DFT results

antimony(III) phosphate (SbPO4) in P21/m, monoclinic by PBEsol, harmonic → PBEsol frequency of the lowest zone-center optical mode (imaginary given as negative) 73 1/cm, GGA-PBEsol frequency of the top Gamma-point phonon excluding the LO shift 1064 1/cm, PBEsol-calculated frequency of the lowest-lying cell-doubling phonon (negative for an unstable mode) 21 1/cm, GGA-PBEsol frequency of the leading phonon instability (negative, 0 if absent) 0 1/cm, maximum phonon frequency (PBEsol) 1155 1/cm, PBEsol mean phonon frequency ⟨ω⟩ 439 1/cm [measured: highest zone-centre phonon 1053 cm⁻¹ (monoclinic layered, powder, 300 K, Raman scattering)]